SevenNet-l3i5 (machine-learned potential) gives L12 Fe3Ni an arithmetic mean of the Voigt and Reuss shear moduli of 57.37 GPa, a Young's modulus (Voigt–Reuss–Hill average) of 152.7 GPa, a c11 of 178.5 GPa, a c12 of 136.6 GPa, a c44 of 109.4 GPa and an isotropic Poisson ratio (VRH) of 0.331.
DFT (PBE) predicts that hexagonal Mn3Ir2Al3 (P-6m2, No. 187) (+2% uniaxial deformation along [0001]) has a unit-cell edge length a of 4.242 angstrom, a unit-cell parameter c of 7.959 angstrom, a density of 8.439 g/cc, an avg. NN distance rNN of 2.532 angstrom, a shortest Al–neighbor distance in the first coordination shell of 2.449 angstrom and a longest Al–X distance (X = first-shell neighbor) of 2.813 angstrom.
PET-OMat-S (machine-learned potential) predicts that niobium tin carbide MAX phase (P63/mmc, No. 194) has a formation energy of -0.46 eV atom⁻¹.
Measurements on Sr (Fm-3m) find a volume of 56.32 Å³/atom (diffraction). rev-vdW-DF2 gives fcc strontium a mean atomic volume of 54.4 Å³/atom.
Experiment gives unstrained MnTiO3 (II, R3c) a = 5.205, c = 13.699 Å (298 K). Experiment gives unstrained MnTiO3 (LiNbO3 structure (MnTiO3-II), R3c) a density of 4.68 g/cm³. DFT (PBEsol) gives manganese(II) titanate-II (-1.5% (0001) biaxial strain) a unit-cell edge length a of 5.040 angstrom, a unit-cell parameter c of 14.05 angstrom, a density of 4.861 g/cc, an avg. NN distance rNN of 1.913 angstrom, a shortest Mn–neighbor distance in the first coordination shell of 2.033 angstrom and a longest Mn–X distance (X = first-shell neighbor) of 2.174 angstrom.
PET-OMat-S (machine-learned potential) gives In4SbP3 (P-43m) (remark: without LO-TO splitting) a maximum zone-center phonon frequency (no LO-TO splitting) of 283 cm⁻¹.
MACE-MPA-0 (machine-learned potential) predicts that MgZnO2 (P3m1) (+4.5% shear strain between [1-100] and [11-20]) (remark: without LO-TO splitting) has a maximum zone-center phonon frequency (no LO-TO splitting) of 506 cm⁻¹.
DFT (PBE) predicts that TiMo2NiGe8 (Pm) (-3% biaxial strain in the (010) plane, other dimensions held) has an avg. NN distance rNN of 2.530 angstrom, a shortest Ti–neighbor distance in the first coordination shell of 2.535 angstrom and a longest Ti–X distance (X = first-shell neighbor) of 2.683 angstrom.
In experiments on In (I4/mmm), the Young's modulus is 10.5 GPa (298 K). In experiments on In (tetragonal, I4/mmm), the shear modulus is 3.8 GPa. DFT (PBE) predicts that cubic In (indium) (Fm-3m, No. 225) has an electronic density of states near the Fermi level (within about 0.2 eV) of 0.476 states/eV per atom, an average electron speed at the Fermi level of 13.84 10⁵ m/s, an arithmetic mean of the Voigt and Reuss shear moduli of 2.96 GPa, a Young's modulus (Voigt–Reuss–Hill average) of 8.65 GPa, a c11 of 36.50 GPa and a c12 of 35.86 GPa.
GFN1-xTB (tight binding) gives NbMo3S8 (Pmm2) (remark: doubtful: it relaxed to a cell whose proportions differ from the given one's by over 8%) a mean atomic volume of 17.3 Å³/atom.
DFT (PBE) predicts that tetragonal Hf2Au (I4/mmm, No. 139) (+3% (001) biaxial strain) has an ε⊥ (normal to the (001) plane) of -3.871 %.
PBE+D3(BJ) predicts that trigonal TaWS2Se2 (P3m1, No. 156) (-4.5% (0001) biaxial strain) has a unit-cell edge length a of 3.142 angstrom, a unit-cell parameter c of 12.53 angstrom, a density of 9.103 g/cc, an avg. NN distance rNN of 2.453 angstrom, a shortest S–neighbor distance in the first coordination shell of 2.397 angstrom and a longest S–X distance (X = first-shell neighbor) of 2.423 angstrom.
DFT (PBEsol) gives trigonal Ga2AlBN4 (P3m1, No. 156) (under 8 GPa) a calculated VBM–CBM gap of 3.23 eV.
PW91 gives rhombohedral GeSi2C2 (R3m, No. 160) an electronic density of states near the Fermi level (within about 0.2 eV) of 0.130 states/eV per atom.
r2SCAN meta-GGA predicts that Ga3P2Sb (P3m1) has a mean atomic volume of 22.9 Å³/atom.
PBE+U predicts that GdCu9In2 (P4/mbm) has a largest on-site spin moment of 6.930 μ_B.